DFT results

With r2SCAN, we obtain for Y3C2 in R-3m a volume of 21.5 Å³/atom. Calculations on A15-type V3Ge with TM yield a volume of 13.2 Å³/atom. Measurements on it find a volume of 13.55 Å³/atom (diffraction). Calculations on Fe6PtPd in Fm-3m (+0.5% axial strain in the [001] direction) with MS2 yield a volume of 12.8 Å³/atom. Calculations on Ni3Al5 in C2/m with PBEsol yield a volume of 13.0 Å³/atom. With r2SCAN, we obtain for AuCu3 in I4/mmm (+4.5% axial strain in the [001] direction) a volume of 13.2 Å³/atom. Experiment gives unstrained AuCu3 (Pm-3m) a volume of 13.08 Å³/atom (diffraction). Calculations on NiAs-type MgTe in P63/mmc (+0.5% uniaxial strain along [1-100]) with r2SCAN yield a volume of 26.3 Å³/atom. In experiments on unstrained MgTe (P63mc), the volume is 32.42 Å³/atom (diffraction). Calculations on Ba3Sc2HfO9 in P-3m1 with vdW-DF-cx yield a volume of 14.5 Å³/atom. With MACE-MPA-0 (machine-learned potential), we obtain for MgPt4PdSb in P4/mmm (+1.5% biaxial strain in the (001) plane) a volume of 17.4 Å³/atom. Calculations on W3Co2Al3 in P-62m with r2SCAN+SOC yield a volume of 14.3 Å³/atom. Calculations on Kr in Fm-3m with rVV10 yield a volume of 42.3 Å³/atom. With PBEsol, we obtain for Hf3ZrFe4 in I4/mmm (I4/mmm order with 50% unlike pairs) a volume of 14.9 Å³/atom. With PBEsol, we obtain for Mn3B4 in Immm ((100) biaxial strain, ε = -0.8%) a volume of 7.7 Å³/atom. In experiments on unstrained Mn3B4 (Immm), the volume is 8.24 Å³/atom (diffraction).